* orthorhombic SrCaF4(110) slab in Cmc2_1: r2SCAN+rVV10 surface formation energy 0.65 J m⁻²
* rhombohedral LiGe3SbTe5 in R3m: r2SCAN+rVV10 formation enthalpy -0.22 eV atom⁻¹
* CdSiP2 in I-42d: r2SCAN+rVV10 κ_lat along the a axis at 300 K from the phonon Boltzmann equation in r2SCAN 13.15 W/mK, lattice thermal conductivity along the b axis at 300 K (BTE, r2SCAN) 13.15 W/mK, phonon thermal conductivity along the c axis at 300 K from r2SCAN Boltzmann transport calculations 12.14 W/mK, phonon MFP at 50% of cumulative κL at 300 K from the Boltzmann transport equation with r2SCAN 376.8 nm, direction-averaged phonon thermal conductivity of the isotopically pure crystal at 300 K from the Boltzmann transport equation with r2SCAN 13.19 W/mK, four-phonon scattering fraction for heat-carrying modes at 300 K from the Boltzmann transport equation with r2SCAN 11.1 %; vs experiment: thermal conductivity 13.6 W/(m K) (295 K)
* cubic MgZn3Se4 in P-43m: HSE06 net magnetization 0.00 μB per atom
* monoclinic Sr2Ir2Ge in C2/c: r²SCAN net magnetization 0.00 μB per atom
* SrAlSiN3 in P21, (100) surface: r²SCAN surface formation energy 1.39 J m⁻²
* Sc2CI2 in R-3m, start: HSE06: GW (G0W0@HSE06) theoretical electronic band gap 1.14 eV
* rhombohedral Cd4SeS3 in R3m: a calculation of effective masses (r2SCAN on HSE06's structure, without spin-orbit coupling) absolute CBM offset between spin channels 0.00 eV, interband spacing to the next-higher band at the electron band edge 1.58 eV, minimum splitting between the top two valence bands near the VBM 0.00 eV, mh* along the lightest direction 0.71 m0, effective hole mass mh* along the direction of largest mass 31.83 m0, energy separation between the VBM and the opposite-spin valence band edge 0.00 eV
* tetragonal Zr5AuIn2(201) slab in P4/mmm: PBEsol E_vac − EF 4.21 eV
* monoclinic Ba5YO6 in C2/m: r²SCAN density ρ 6.16 g cm⁻³, signed distance to the hull of all other phases (positive above) 33 meV/atom, cohesion energy 5.47 eV atom⁻¹, N(EF) 0.16 per eV per atom
* Ti2SnO6 in P-31m: r²SCAN B0 222 GPa
* Zn2SiO4-III in Pnma: Boltzmann equation in r2SCAN wave-like tunneling fraction of the lattice thermal conductivity at 300 K from the Boltzmann transport equation with r2SCAN 1.92 %, max-to-min anisotropy ratio of the phonon thermal conductivity at 300 K from r²SCAN BTE calculations 1.42, smallest principal value of the lattice thermal conductivity tensor at 300 K calculated with the r²SCAN functional 8.97 W/mK, average frequency-normalised phonon linewidth at 300 K (Boltzmann transport, r2SCAN) 1.25 %, BTE-calculated mean phonon thermal conductivity κph at 300 K using the r²SCAN functional 11.47 W/mK
* monoclinic Cu2ZnSnTe2Se2(11-1) slab in C2: r2SCAN+rVV10 surface formation energy 0.54 J m⁻²
* antipolar orthorhombic ZrO2(110) slab: r2SCAN+rVV10 surface formation energy 1.83 J m⁻²; vs experiment: ZrO2 (amorphous): mean surface energy 0.7 J/m² (surface enthalpy, derived from calorimetric data)
* orthorhombic Cs2S3 in Cmc2_1: HSE06 theoretical electronic band gap 2.42 eV
* Li7Nb8O24 in P1: r²SCAN formation enthalpy -2.73 eV atom⁻¹
* tetragonal ZnSiSb2 in I-42d, gap: own, wavelength: 193, period: 100, width: 30, height: 150: r2SCAN+rVV10, with independent particles n_film(193 nm) 1.00, imaginary part of the film's refractive index at 193 nm 2.39
* orthorhombic Ti6SiN4 in Cmcm: r²SCAN density ρ 5.05 g cm⁻³, signed distance to the hull of all other phases (positive above) 35 meV/atom, cohesion energy 6.33 eV atom⁻¹, N(EF) 0.54 per eV per atom
* beta-Ta2H in C222: r2SCAN, from the optical spectrum Drude plasma frequency 5.95 eV
* cubic Ti6Al2C in Fm-3m: r²SCAN width of the hyperbolic energy window 0.00 eV, C* value in CIELAB colour space 7, lightness in CIE L*a*b* colour space 75.6, colour coordinate a* 1, CIELAB b* -7, minimum ħω_p over polarizations 1.95 eV
* cubic Hg3BeTe4 in P-43m: Boltzmann equation in r2SCAN+rVV10 max-to-min anisotropy ratio of the phonon thermal conductivity at 300 K from r²SCAN BTE calculations 1.00, minimum principal component of κph(300 K) from the BTE at the r²SCAN level 0.77 W/mK, average frequency-normalised phonon broadening at 300 K from r2SCAN including dispersion interactions 6.8 %, BTE-calculated mean phonon thermal conductivity κph at 300 K using the r²SCAN functional 0.77 W/mK
* orthorhombic TbCrGeO5 in Pbam: r2SCAN+U volume per atom 11.1 Å³/atom
* tetragonal Sr5Bi3O in I4/mcm: r²SCAN shear modulus G 24 GPa, Young's modulus 59 GPa
* orthorhombic Ta2Ru3Pd3 in Pmmm: r²SCAN net magnetization 0.00 μB per atom